First-principles data

Calculations on CsOH·2H2O (P4mm, no. 99) (compare: structure) with DFT-PBE yield a DFT-PBE atomic volume of 12.15 Å³/atom and an energy of formation calculated with the PBE functional of -1.165 eV per atom. In the lab, CsH5O3 (Pca21) shows a volume of 11.31 Å³/atom (diffraction).
Calculations on PdZrF6 (R-3, no. 148) (compare: mixture) with DFT-PBE yield a DFT-PBE atomic volume of 18.20 Å³/atom, an energy of formation calculated with the PBE functional of -2.730 eV per atom and a largest local magnetic moment in PBE of 1.40 μ_B.